When RbAu intermetallic (Pm3̄m, cubic) is calculated with PBE0, the calculated direct gap Eg,dir is 2.410 eV. When YSc3AlN5 (Cm) (+1% biaxial strain in the (010) plane, other dimensions held) is calculated with DFT-PBEsol, the mean nearest-neighbour distance is 2.158 angstrom and the shortest bond length from N to its first coordination sphere is 2.066 angstrom. When ordered MoSe₁.₂Te₀.₈ (P3m1, trigonal) is calculated with DFT-r2SCAN (remark: doubtful: it includes the strain energy of another functional's geometry), the formation energy is -0.32 eV/atom. When Fe3GeS4O (P-6m2) is calculated with MACE-MPA-0 (machine-learned potential), the volume is 17.8 Å3/atom. When LaAsO₄ (I4₁/amd, tetragonal) (pressure: 12 GPa) is calculated with DFT (LDA), the volume is 13.4 Å3/atom. We ran DFT-r2SCAN on Cd10SSe9 (Cm) (+1.5% shear strain between [010] and [100]) and found that its me* is 0.10 m0. When a sheet of CdZnF4 (+3.6% uniaxial strain along a shortest lattice vector) is calculated with DFT-PBEsol, the total energy per atom referenced to zero strain is 4.495 meV per atom and the uniaxial stress as force per unit width (positive for tension) is 1.355 N/m. We ran GLLB-SC on Ge₄SSe₂Te (Pm, monoclinic) and found that its direction-averaged hole mass mh (harmonic mean) is 0.622 m0. When ordered Ge₀.₂₅Si₀.₇₅O₂ (C2/m, monoclinic) is calculated with r²SCAN+D3(BJ), the direction-averaged hole mass mh (harmonic mean) is 1.258 m0. We ran DFT (LDA) on lead telluride (PbTe) (Fm3̄m, cubic) and found that its me* is 0.12 m0. In experiments on it, the electron mass is 0.21 m_e (halite, density-of-states). When Zn₇S₄Se₃ (R3m, rhombohedral) (ordering with R3m symmetry, 29% of pairs unlike) is calculated with PET-OMat-S+D3(BJ) (machine-learned potential), the formation energy is -0.77 eV/atom. We ran BKS (force field) on orthorhombic tridymite (SiO₂) (C222₁, orthorhombic) (+0.8% [100] uniaxial strain) (remark: without LO-TO splitting) and found that its highest phonon wavenumber at q = 0 (without LO–TO splitting) is 1267 1/cm. In the lab, unstrained SiO2 (P42/mnm) shows a highest zone-centre phonon of 966.2 cm⁻¹ (Raman). When Si7C4Ge3 (R3m) (at 1.5 GPa) is calculated with PBE+D2, the average DOS within approximately ±0.4 eV of the Fermi level is 0.246 states/eV per atom. We ran DFT (LDA) on lead zirconium titanium oxide (Pb₃ZrTi₂O₉) (P4mm, tetragonal) (+0.5% [001] uniaxial strain) and found that its direction-averaged hole mass mh (harmonic mean) is 0.478 m0. When CsTe₂O₆ (Fd3̄m, cubic) is calculated with DFT-PBE, the unit-cell parameter a is 10.57 angstrom, the D_calc is 5.437 g/cm3 and the mean nearest-neighbour distance is 2.142 angstrom. Experiment gives it a = 10.321 Å (233 K, diffraction). We ran DFT-PBE on dysprosium iron germanide (DyFe₉Ge₄) (I4/mcm, tetragonal) and found that its unit-cell parameter a is 8.037 angstrom and its c is 11.79 angstrom. When zirconium platinum selenide (ZrPt₃Se₈) (P2/m, monoclinic) ((001) biaxial strain, ε∥ = +1.6%, ε⊥ = 0) is calculated with DFT-r2SCAN, the average DOS within approximately ±0.4 eV of the Fermi level is 0.205 states/eV per atom. When Co₃Bi₄O₆F₆ (P1, triclinic) is calculated with PBE+U, the formation energy is -2.03 eV/atom. When indium gallium aluminum phosphide (InGaAlP₃) (P3m1, trigonal) is calculated with DFT-PBEsol, the stiffness matrix element C13 is 42.09 GPa, the stiffness matrix element C33 is 156.8 GPa, the stiffness matrix element C44 is 36.94 GPa, the polycrystalline Poisson's ratio ν (Hill average) is 0.271, the empirical Vickers hardness estimate is 6.353 GPa and the vL (polycrystal) is 5.906 km s⁻¹. When a two-dimensional structure of MoSSe (in-plane εxx = εyy = +1.5%) is calculated with DFT-PBEsol, the lowest ω_opt(Γ) (< 0 if imaginary) is 126.3 1/cm. When Mn₃Fe₉Co₄ intermetallic (Pmmm, orthorhombic) (-1.5% [001] uniaxial strain) is calculated with DFT-PBE, the net magnetization is 2.04 μB per atom. We ran DFT-PBE on iridium platinum silicide (IrPt₃Si₄) (Pm, monoclinic) and found that its ⟨dNN⟩ (Pt site, 10-fold coordination) is 2.685 angstrom. When SrFe2TiO6 (R32) is calculated with LAK (remark: not the ground state), the net magnetization is 1.00 μB per atom. We ran DFT-PBEsol on calcium magnesium oxide (CaMgO₄) (P2₁/c, monoclinic) and found that its calculated bandgap is 3.52 eV. When TiCo (Pm-3m) (at 4 GPa) is calculated with WC, the average Fermi velocity is 3.327 10⁵ m/s. When cadmium mercury calcium sulfide (CdHgCa₂S₄) (P3m1, trigonal) is calculated with PBE+D3, the direction-averaged hole mass mh (harmonic mean) is 0.390 m0. We ran DFT-PBE on Al₃PAsSb (P3m1, trigonal) and found that its direction-averaged hole mass mh (harmonic mean) is 0.243 m0, its arithmetic mean of the Voigt and Reuss shear moduli is 36.92 GPa, its Hill-averaged Young's modulus is 92.72 GPa, its stiffness matrix element C11 is 117.7 GPa and its stiffness matrix element C12 is 37.54 GPa. We ran DFT-r2SCAN on tin magnesium oxide (Sn₂MgO₃) (Cmm2, orthorhombic) and found that its volume is 17.8 Å3/atom. When K5CuSe3 (P-62m) is calculated with DFT-PBEsol, the lowest ω_opt(Γ) (< 0 if imaginary) is 36.77 1/cm. We ran MACE-MPA-0 (machine-learned potential) on Ti2CuAl (Pmmm) and found that its lowest ω_opt(Γ) (< 0 if imaginary) is 129.4 1/cm. When titanium ruthenium oxide (TiRu₃O₈) (P2/m, monoclinic) ((001) biaxial strain, ε = -1%) is calculated with GFN1-xTB (tight binding), the volume is 10.1 Å3/atom. When ordered Ta₀.₅Nb₀.₅Te₂ (P6̄m2, hexagonal) ((0001) biaxial strain, ε = +2%) is calculated with DFT (LDA), the average DOS within approximately ±0.2 eV of the Fermi level is 1.004 states/eV per atom.